Computed values

1. TiO2 (P3221), -0.8% uniaxial strain along [1-100]: Buckingham (force field) atomic volume 21 Å³ per atom [measured: unstrained TiO2 (P42/mnm): volume = 10.39 Å³/atom (diffraction)]
2. MgCdZn2O4 (P3m1), +2.25% uniaxial strain along [11-20]: PBE conduction-band effective mass 0.16 m0
3. strontium zirconate (Imma): SevenNet-0 (machine-learned potential) ΔEf -3.3 eV/atom [measured: SrZrO3 (Pnma): formation enthalpy = -1778.2 kJ/mol, or -3.686 eV/atom (298 K)]
4. ordered InAs0.25Sb0.75 (P-4m2): r2SCAN bulk elastic modulus 51 GPa
5. NbTaCSi (R3m), at a pressure of 10 GPa: PET-OMat-S (machine-learned potential) atomic volume 14 Å³ per atom
6. ZrPCl (P3m1), +2.4% biaxial strain in the (0001) plane, other dimensions held: PBE+D3(BJ) mean nearest-neighbor separation 2.591 angstrom, min. Cl–1NN distance 2.737 angstrom, longest Cl bond length in the first coordination shell 2.737 angstrom
7. ordered Si0.5Ge0.5 (P-6m2), under uniaxial strain of +1.6% in the [11-20] direction, other dimensions fixed: PBE lowest optical phonon frequency at Γ (imaginary shown as negative) 48.03 cm⁻¹
8. SrPbZr2S6 (Pmm2): PET-MAD-S 1.6 (machine-learned potential) Hill shear modulus 19.02 GPa, aggregate Young's modulus Y (VRH) 50.61 GPa, Poisson's ratio (Voigt–Reuss–Hill average) 0.330, vL (polycrystal) 4.173 km s⁻¹, S-wave velocity of the polycrystalline material 2.101 km s⁻¹, θD from the mean sound velocity 237.4 K
9. WTi4C5 (R-3m): PBE atomic volume 10 Å³ per atom
10. ordered W0.5Mo0.5O2 (P-6m2): rev-vdW-DF2 bulk elastic modulus 105 GPa
11. W2MoO9 (P-3m1), -1.6% uniaxial deformation along [0001]: PBEsol strain energy per atom 2.067 meV per atom, uniaxial stress σ (positive in tension) -2.886 GPa
12. high quartz (silica): LDA ΔE (vs. P6422 phase) 0.00 meV per atom